Calculations on rhombohedral Na2Cd3Cl8 in R-3m with r2SCAN+rVV10 yield a calculated energy band gap of 4.29 eV.
With HSE06, we obtain for Y3InO6 in R-3 a calculated energy band gap of 5.22 eV. Experimentally, Y1.5In0.5O3 (alloy, Ia-3) has a band gap of 4.7 eV (film, UV-vis transmission).
Calculations on orthorhombic YInS3 in Cmc21 with HSE06+D3 yield a calculated energy band gap of 2.83 eV.
Calculations on cubic Ge7Si in P-43m with r2SCAN+rVV10 yield a calculated energy band gap of 0.52 eV.
With HSE06, we obtain for hexagonal Tl3AsO4 in P63 a calculated energy band gap of 3.39 eV.
Calculations on Cd3ZnS4 in P-43m with G0W0 with spin-orbit coupling yield a calculated energy band gap of 2.58 eV.
With HSE06, we obtain for rhombohedral KNbO3 in R-3 a calculated energy band gap of 5.57 eV.
Calculations on monoclinic InGa2AlO6 in C2/c with HSE06 yield a calculated energy band gap of 3.89 eV.
Calculations on monoclinic Sr3NbO6 in P21/c with r2SCAN yield a calculated energy band gap of 0.00 eV.
With PBEsol, we obtain for monoclinic Zr4Co2In5 in P2/m a calculated energy band gap of 0.00 eV.
With HSE06+D3, we obtain for monoclinic ZrSe15O32 in Cm a calculated energy band gap of 4.78 eV.
With PBEsol, we obtain for cubic Nb3Cr3C in Fd-3m a calculated energy band gap of 0.00 eV.
With an optimally tuned hybrid with spin-orbit coupling, we obtain for HgZn2Te2Se in Cmc21 a calculated energy band gap of 1.51 eV.
Calculations on monoclinic Cu4Hg8Ga3RhS16 in C2 with HSEsol yield a calculated energy band gap of 0.22 eV.
Calculations on tetragonal CuIn3P2S2 in P-4m2 with HSE06 yield a calculated energy band gap of 1.06 eV.
With HSE06, we obtain for triclinic K3GeO3(NH2) in P-1 a calculated energy band gap of 5.00 eV.
Calculations on monoclinic Sr3Bi2Se6 in C2/m with HSE06 yield a calculated energy band gap of 1.33 eV.
With HSE06, we obtain for rhombohedral Sr6ScGa(BO3)6 in R-3 a calculated energy band gap of 6.67 eV.
Calculations on orthorhombic In4AsP3 in Amm2 with HSE06 yield a calculated energy band gap of 1.10 eV.
Calculations on tetragonal CaSc5Pd6 in P4/mmm with r2SCAN yield a calculated energy band gap of 0.00 eV.
Calculations on tetragonal RbAg7Mg16Al8Te32 in I-42m with HSEsol yield a calculated energy band gap of 2.58 eV.
With GW (G0W0@r2SCAN), we obtain for monoclinic GaAl2N3 in Cm (start: r²SCAN) a calculated energy band gap of 5.27 eV. As measured, GaAl2N3 (alloy, P63mc) has a band gap of 4.87 eV (film, optical transmittance and reflectance).
With r2SCAN+rVV10, we obtain for monoclinic PbPtTe3 in P21/m (no spin) a calculated energy band gap of 0.00 eV.
With HSE06, we obtain for Cu3PO4 in P-3m1 a calculated energy band gap of 1.97 eV.